Calculated properties

Within r2SCAN+rVV10, a sheet of monoclinic ordered GeSe0.5Te0.5 [P21/m, no. 11] (number of layers: 1) is found to have a calculated minimum direct energy gap of 1.204 eV.
In the lab, InGaZnO4 (R-3m) shows a band gap of 3.27 eV (powder, optical gap). InGaZnO4 [R3m] was studied in HSE06+D3(BJ)-ATM, where its calculated minimum direct energy gap equals 2.788 eV.
Within WC, the tetragonal ordered Hf0.5Ti0.5O2(100) surface [I-4m2, no. 119] (5.9 Å slab) is found to have a calculated minimum direct energy gap of 2.774 eV.
A sheet of trigonal HfSSe [P3m1, no. 156] (number of layers: 1) was studied in DFT-r2SCAN, where its calculated minimum direct energy gap equals 1.914 eV.
Experimentally, bulk Bi2S1.5Te1.5 (alloy, R-3m) has a band gap of 0.2 eV (ARPES at 10-80 K). A sheet of monoclinic ordered Bi2S1.5Te1.5 [C2/m, no. 12] (layer count 2) was studied in DFT-HSE06, where its calculated minimum direct energy gap equals 0.519 eV.
A sheet of rhombohedral BiSbTe3 [R-3m, no. 166] (number of layers: 1) was studied in PBE+D3(BJ), where its calculated minimum direct energy gap equals 1.047 eV.
Within HSE03, the trigonal Si3Ge2Sn(11-20) surface [P3m1, no. 156] (6.0 Å thick hydrogen-passivated film) is found to have a calculated minimum direct energy gap of 1.929 eV.
When bulk Sn3N4 (γ, spinel, Fd-3m) is measured, the band gap is 1.55 eV. the β-Sn3N4(0001) surface [P63/m, no. 176] (6.9 Å slab) was studied in DFT-PBEsol, where its calculated minimum direct energy gap equals 0.225 eV.
In the lab, Bi2Se3 (R-3m) shows a band gap of 0.27 eV (tetradymite, 298 K). rhombohedral Bi2Se3 [R-3m, no. 166] was studied in PBE+D3 (remark: doubtful: the gap is so narrow that the bands may be crossed or inverted), where its calculated minimum direct energy gap equals 0.131 eV.
Experimentally, CaF2 (Fm-3m) has a smallest direct gap of 12.1 eV (far-UV reflectance). CaF2 [Fm-3m] was studied in DFT-PBE, where its calculated minimum direct energy gap equals 7.718 eV.
In the lab, CdTe (hexagonal, P63mc) shows an optical gap of 1.41 eV (SILAR-grown polycrystalline film, 272 nm thick, grain size about 22 nm). Within PBEsol+D3, wurtzite CdTe [P63mc] is found to have a calculated minimum direct energy gap of 0.906 eV.
The (11-20) surface of GaAlN2 [R-3m] (8.8 Å film) was studied in HSE06@PBE, where its calculated minimum direct energy gap equals 1.548 eV.
orthorhombic ordered Sn0.5Ge0.5Se0.5Te0.5 [Pmc21, no. 26] was studied in DFT (LDA), where its calculated minimum direct energy gap equals 0.613 eV.
A (110) film of GaN (about 8 Å thick, with aluminum in place of the outermost gallium) was studied in HSE06@PBE, where its calculated minimum direct energy gap equals 3.276 eV.
Within BLYP, the orthorhombic TiSiO4(100) surface [Cmmm, no. 65] (9.4 Å slab) is found to have a calculated minimum direct energy gap of 0.618 eV.
the trigonal ordered Cd0.5Zn0.5O(11-20) surface [P3m1, no. 156] (13.5 Å slab) was studied in PBEsol0, where its calculated minimum direct energy gap equals 2.558 eV.